First-principles data

- Cu2RuO4 (space group P-1): r²SCAN average volume per atom 11 Å³/atom
- Y2ZrGeTe6 (space group C2/m): r2SCAN+rVV10 average volume per atom 32 Å³/atom
- Zr3MoN5 (space group C2/m): r²SCAN average volume per atom 12 Å³/atom
- CsCuGeS4 (space group P4_2/mnm): r²SCAN average volume per atom 33 Å³/atom
- CsCl-type rubidium bromide, spin-unpolarized: r²SCAN average volume per atom 35 Å³/atom [observed: RbBr (Fm-3m): volume = 40.65 Å³/atom (diffraction)]
- Ca3O2 (space group P-3): r²SCAN average volume per atom 19 Å³/atom
- VCuSi2 (space group Pmma): r²SCAN average volume per atom 13 Å³/atom
- Mg19SiN10Te2 (space group P6_3/mmc): r²SCAN average volume per atom 15 Å³/atom
- ZnGaSe2 (space group Pm): r2SCAN+rVV10 average volume per atom 25 Å³/atom
- LaZrO2 (space group Fd-3m): r²SCAN average volume per atom 14 Å³/atom
- LuNbO3 (space group P-1): r²SCAN average volume per atom 12 Å³/atom
- LiFeN (space group Pmn2_1): LDA average volume per atom 9 Å³/atom
- Mg3FeInN4 (space group P2/m): r²SCAN average volume per atom 12 Å³/atom
- MnZn2As2 (space group P4_2/nmc): r²SCAN average volume per atom 20 Å³/atom
- BiNi2TiO6 (space group R3): r2SCAN+U+rVV10 average volume per atom 11 Å³/atom
- Sc7HfO4N4 (space group Cmmm): r²SCAN average volume per atom 11 Å³/atom
- Br (space group Cmcm), no spin: r2SCAN+rVV10 average volume per atom 31 Å³/atom [observed: Br (Cmce): volume = 33.99 Å³/atom (250 K, diffraction)]
- Sr2WO5 (space group P21/c): r²SCAN average volume per atom 14 Å³/atom
- ordered Cd0.2Zn0.8O (space group Cmc2_1): r²SCAN average volume per atom 13 Å³/atom
- CuCoF3 (space group P-1): r2SCAN+U average volume per atom 12 Å³/atom
- HgMnS2 (space group Pna2_1): r²SCAN average volume per atom 24 Å³/atom
- Mo6AgC (space group Amm2): r²SCAN average volume per atom 15 Å³/atom
- ScAs3S6 (space group P63): r2SCAN+rVV10 average volume per atom 26 Å³/atom
- BC3N (space group R3m): r²SCAN average volume per atom 9 Å³/atom